| compound | symmetry | system | method | remark | result | experimental value |
|---|---|---|---|---|---|---|
| Sn2GeSiO8 | Cmm2 | +1% biaxial strain in the (001) plane | AM05 | - | V/N 10.7 A^3/atom | - |
| orthorhombic CSi5 | Imm2 | under an applied pressure of 2 GPa | DFT-PBE | - | density of electronic states g(E) within roughly 0.2 eV on either side of the Fermi level 0.077 states/eV per atom | - |
| rock-salt tin monosulfide | - | - | DFT (LDA) | - | V/N 23.0 A^3/atom | volume = 24.39 Å³/atom (diffraction) |
| W2Ni3Si Laves phase | - | -0.5% uniaxial strain parallel to [0001] | DFT-PBE | - | density of electronic states g(E) within roughly 0.4 eV on either side of the Fermi level 0.943 states/eV per atom; strain energy per atom 0.450 meV atom⁻¹; σ (uniaxial, tension positive) -2.040 GPa | - |
| tetragonal Sr2RuNbO6 | P4/mmm | - | DFT-PBE | doubtful | spin polarization near the Fermi level -40.83 % | - |
| tetragonal ZrRuSi2 | P4/mmm | - | DFT-PBE | - | formation enthalpy -0.40 eV atom⁻¹ | - |
| rhombohedral Mn2RuNbO6 | R3 | - | MACE-MPA-0 (machine-learned potential) | not the ground state | V/N 11.7 A^3/atom | - |
| MoSSe | - | isolated sheet, under an in-plane biaxial strain of +0.5% | Stillinger-Weber (force field) | - | lowest q = 0 optical phonon frequency ν_opt (minus sign if imaginary) 201.4 1/cm | - |